Computed values

At the HSE06+D3 level, ScSCl (P-6m2, #187) shows a theoretical band gap of 2.5 eV.
Experimentally, Li3Bi (Fm-3m) has a band gap of 0.7 eV (thermal gap). At the B1WC level, Li3Bi (P63/mmc) shows a theoretical band gap of 1.0 eV.
At the B1WC level, Mg<sub>2</sub>SnTe<sub>2</sub>Se<sub>2</sub> (P2, #3) (at 6 GPa) shows a theoretical band gap of 0.7 eV.
According to SOGGA, Na<sub>2</sub>Hf<sub>2</sub>O<sub>5</sub> (C2/m, #12) has a theoretical band gap of 3.5 eV.
At the HSE06 hybrid DFT level, Mg5ZnO6 (R32) (+1% biaxial strain in the (0001) plane) shows a theoretical band gap of 4.3 eV.
At the HSE06 hybrid DFT level, ordered AlP<sub>0.25</sub>Sb<sub>0.75</sub> (I-42m, #121) (lattice parameters set to Al<sub>4</sub>AsSb<sub>3</sub> values) shows a theoretical band gap of 1.7 eV.
At the DD-RSH-CAM level, Rb<sub>2</sub>KCl<sub>3</sub> (P-3m1, #164) (lattice parameters set to Rb<sub>2</sub>KBr<sub>3</sub> values) shows a theoretical band gap of 8.5 eV.
According to v2-sregTM, ordered Cs<sub>1.5</sub>Na<sub>1.5</sub>P (R-3m, #166) has a theoretical band gap of 0.5 eV.
According to HSE06 hybrid DFT, Ba<sub>2</sub>TiSnO<sub>6</sub> (Fm-3m, #225) has a theoretical band gap of 4.6 eV.
According to HSE06 hybrid DFT, CuInAl<sub>3</sub>GaO<sub>8</sub> (R3m, #160) has a theoretical band gap of 1.4 eV.
According to HSE06 hybrid DFT, ScTiCuGa (P4mm) has a theoretical band gap of 0.0 eV.
According to evGW0@r2SCAN, Sr<sub>2</sub>Sc<sub>2</sub>O<sub>5</sub> (C2/m, #12) (at 5 GPa) has a theoretical band gap of 5.5 eV.
At the AK13 level, InSbV2O8 (P2) shows a theoretical band gap of 2.6 eV.
According to HSE06 hybrid DFT, Bi3SbO2Te4 (Cm) has a theoretical band gap of 1.0 eV.
At the HSE06 hybrid DFT level, Ru5Ge (P2/m) (-1% uniaxial strain along [010]) shows a theoretical band gap of 0.0 eV.
According to r2SCAN+SOC, YAu<sub>2</sub>Si<sub>2</sub> (I4/mmm, #139) (under +4.5% shear between [110] and [001]) has a theoretical band gap of 0.0 eV.
Measurements on unstrained PdSe2 (Pbca) find a band gap of 0.4 eV (powder, resistivity). According to revTPSS, 1T-PdSe<sub>2</sub> (P-3m1, #164) (under +2.25% shear between [0001] and [1-100]) has a theoretical band gap of 0.0 eV.
According to HISS, Mg<sub>3</sub>VO<sub>4</sub> (Cmmm, #65) (remark: not the ground state) has a theoretical band gap of 3.7 eV.
As measured, unstrained BeO (P63mc) has a band gap of 10.6 eV. According to GW (G0W0@r2SCAN), beta-BeO ((110) in-plane biaxial strain of +2%) has a theoretical band gap of 9.9 eV.
At the HISS+SOC level, TaPt2 (I4/mmm) shows a theoretical band gap of 0.0 eV.
At the r2SCAN meta-GGA level, TiNbPtAl<sub>5</sub> (Pmm2, #25) shows a theoretical band gap of 0.0 eV.
According to HSE06 hybrid DFT, damiaoite (PtIn<sub>2</sub>) (under +1.5% shear between [110] and [001]) has a theoretical band gap of 0.0 eV.
According to HSE06 hybrid DFT, Sr<sub>2</sub>SiGeO<sub>6</sub> (Fm-3m, #225) has a theoretical band gap of 3.1 eV.
At the r2SCAN+SOC level, Ta<sub>2</sub>Nb<sub>2</sub>Au (C2/m, #12) shows a theoretical band gap of 0.0 eV.